When silver(III) oxide (space group Fdd2, no. 43) (uniaxial strain ε = +1.5% along [001]) is calculated with DFT (PBEsol), the atomic volume is 12.5 A^3/atom. Measurements on unstrained Ag2O3 (Fdd2) find a volume of 12.36 Å³/atom (diffraction).
We ran DFT (PBEsol) on Ta2Se3 (space group P2_1/m, no. 11) (-3% isotropic strain within the (010) plane) and found that its atomic volume is 18.6 A^3/atom.
When Al9Co2Sr (space group P6/mmm, no. 191) is calculated with HSE06 hybrid DFT, the atomic volume is 17.2 A^3/atom.
We ran DFT (PBEsol) on NbPd2Al (space group P4/mmm) (at 4 GPa) and found that its atomic volume is 14.5 A^3/atom.
When SnCuNiRh (space group F-43m, no. 216) is calculated with AM05, the atomic volume is 13.7 A^3/atom.
We ran r2SCAN+SOC on BiCoS (space group Pmn2_1, no. 31) (+0.75% isotropic strain within the (010) plane) and found that its atomic volume is 18.4 A^3/atom.
We ran r2SCAN+rVV10 on Ti3Te5Se (space group R3, no. 146) and found that its atomic volume is 26.6 A^3/atom.
When NbSrP2O8 (space group C2/m, no. 12) is calculated with r2SCAN meta-GGA, the atomic volume is 13.6 A^3/atom.